First-principles data

aqueous reaction H2O + H16OSi10 (SMILES O[Si]12[SiH2][SiH]3[SiH2][SiH]([SiH2][SiH]([SiH2]3)[SiH2]1)[SiH2]2) → H18O2Si10 (SMILES O[Si]1(O)[SiH2][SiH]2[SiH2][SiH]([SiH3])[SiH2][SiH]([SiH2]2)[SiH2]1), 1 M undissociated species in pure water, implicit solvent only by PBE0-D3(BJ)/SMD//B3LYP-D4 (remark: checked against only a few measurements) → Gibbs energy of reaction at 25 °C -37.1 kJ/mol
amorphous SiO2 surface at a coverage of 4.1 OH per nm², C atom (bonded to 3 H and Al; one of 2 alike) of intact adsorbed AlHMe2, coverage = 0.69/nm2 by r2SCAN ΔSCF on r2SCAN+rVV10 geometries (remark: not checked against measurements; one small patch, and a learned potential made the glass; the surface is metastable, as it has a lower form; at best metastable, as a reacted form is lower) → core-level C 1s binding-energy shift (relative to C bonded to 3 H and Al in gaseous AlHMe2) -1.31 eV, initial-state part of the C 1s shift (relative to C bonded to 3 H and Al in gaseous AlHMe2) -0.73 eV, final-state (screening) part of the C 1s shift (relative to C bonded to 3 H and Al in gaseous AlHMe2) -0.58 eV
the reaction CH3NCH* → CH2NCH* + H* on Ni/Si-terminated NiSi(010) (axes b < a < c) by harmonic transition-state theory on RPBE//rev-vdW-DF2 → log10 of the forward rate constant in s⁻¹ (200 °C) 3.6, log10 of the forward rate constant in s⁻¹ (300 °C) 5.1, log10 of the forward rate constant in s⁻¹ (400 °C) 6.1, log10 of the backward rate constant in s⁻¹ (300 °C, per site at unit coverages) 7.9
Cu2O(100) slab with 5.6 bridge-bonded OH per nm² (native Cu oxide model), reaction O-H* + Mo(NMe2)4 → O-Mo(NMe2)3* + HNMe2 (Mo(NMe2)4 = tetrakis(dimethylamido)molybdenum), 1.43 nm² supercell, gas pressure 10 Pa by transition-state theory on r2SCAN+rVV10 (remark: this method missed its lab check on sticking probabilities) → Arrhenius activation energy of the reaction from the adsorbed state (250 °C) 0.34 eV, log10 of the prefactor of the reaction from the adsorbed state in s⁻¹ (250 °C) 10.7, log10 of the rate constant of the reaction from the adsorbed state in s⁻¹ (250 °C) 7.5, log10 of the reverse rate constant in s⁻¹ (250 °C) 3.7, log10 of the reaction probability per collision (250 °C) -0.8
gaseous MnBr(CO)5, name: bromopentacarbonylmanganese by ωB97M-V//ωB97X-D3(BJ) → root-mean-square radius of the extra electron's orbital in the relaxed anion 2.1 Å
RuCp2 adsorbed on bare Si(100), with buckled dimers (p(2×2)), undissociated, 0.85 molecules/nm² by RPA+rSE@PBEsol//r2SCAN+rVV10 (remark: not checked against measurements; partly dissociated, with a bond stretched by over 18%) → adsorption energy (negative if bound) -2.09 eV
HfRhSn (P-62c) by DFT (r2SCAN) → lattice constant a 7.329 Å, lattice constant c 7.217 Å [expt.: a = 7.32, c = 7.148 Å (single crystal, single-crystal X-ray diffraction)]
isolated neutral Se–Lu diatomic system, lowest electronic state found, positive when Lu carries the partial positive charge by scalar-relativistic r2SCAN → dipole moment (1.4 Å apart) -0.48 D, dipole moment (1.5 Å apart) 0.51 D, dipole moment (1.6 Å apart) 1.88 D, dipole moment (1.8 Å apart) 3.66 D, dipole moment (2 Å apart) 4.77 D, dipole moment (2.2 Å apart) 5.69 D
LuPdGa (Pnma), r2SCAN-relaxed structure, b < a < c by DFT (r2SCAN) → product ρλ of resistivity and mean free path (constant mean free path, along a) 10.9 ×10⁻¹⁶ Ω m², product ρλ of resistivity and mean free path (constant mean free path, along b) 12.4 ×10⁻¹⁶ Ω m², product ρλ of resistivity and mean free path (constant mean free path, along c) 22.3 ×10⁻¹⁶ Ω m², product ρλ of resistivity and mean free path (constant mean free path, from the conductivity's mean over directions) 13.8 ×10⁻¹⁶ Ω m²
the reaction Ir(C2H5)F5* + H* → IrF5* + C2H6* on Al/Ir-terminated IrAl(110) by optB88-vdW//rev-vdW-DF2 (remark: the same calculation in rev-vdW-DF2 missed its lab check; only an estimate, as no saddle converged) → activation barrier from the separately adsorbed reactants 1.09 eV
amorphous-phase InGaZnO4, O atom (bonded to 1 In, 1 Ga and 2 Zn; 3.53 Å from the defect) at interstitial H (charge +1; as a hydroxyl; nearest metals Ga at 2.5 Å, Zn at 2.6 Å, Zn at 2.7 Å, In at 2.7 Å and Zn at 3.1 Å) by DFT (r2SCAN) (remark: not checked against measurements; a learned potential made the glass; without the cell's charged background, about 0.2 eV higher per unit of positive charge; with the core hole its sign may differ) → initial-state O 1s binding-energy shift (relative to its element's mean in the defect-free film) 0.02 eV, initial-state O 1s binding-energy shift (relative to the same atom without the defect) 0.10 eV
reactant-complex minimum on the gas-phase potential energy surface for WF6 + Si(NH2)4 → W(NHSi(NH2)3)F5 + HF, singlet; second reactant: a molecular model of an amino group; surface modeled: silicon nitride by ωB97X-D3(BJ) → H-F distance (bond that the reaction forms) 2.29 Å, H-F Mayer bond order (bond that the reaction forms) 0.00
B2 OsAl by DFT-PBEsol (remark: not checked against measurements) → Fermi surface area summed over both spins 55.5 Å⁻², mean Fermi velocity 8.28 ×10⁵ m/s, density of states at the Fermi level 0.640 states/(eV atom)
amorphous In-Ga-Zn oxide (In:Ga:Zn = 4:2:3), Ga atom (bonded to 5 O at 1.89 to 2.03 Å), defect-free, quenched sample 4 by HSE06 on r2SCAN geometries (remark: such values missed their lab check; a learned potential made the glass) → quadrupole coupling C_Q of ⁷¹Ga 13.7 MHz
model 3 of the SiO2/Si(001) interface, Si atom (bonded to 4 O at 1.62 to 1.63 Å; 4.1 Å into the amorphous SiO2 from the interface) in a stack by PBEsol ΔSCF on HSE06 geometries (remark: atoms' shifts narrowly missed their lab check; one small model of the interface; the frozen core made Si's shifts 12% too large in test molecules; includes this model's interface dipole) → core-level Si 2p binding-energy shift (relative to the mean line inside the Si) 4.12 eV, initial-state part of the Si 2p shift (relative to the mean line inside the Si) 1.81 eV, final-state (screening) part of the Si 2p shift (relative to the mean line inside the Si) 2.31 eV
surface reaction NiF(ads) → Ni(ads) + F(ads) on Si-terminated NiSi2(111) by RPBE//rev-vdW-DF2 (remark: this method puts whole depositions too far uphill) → reaction energy (each species adsorbed separately) -1.56 eV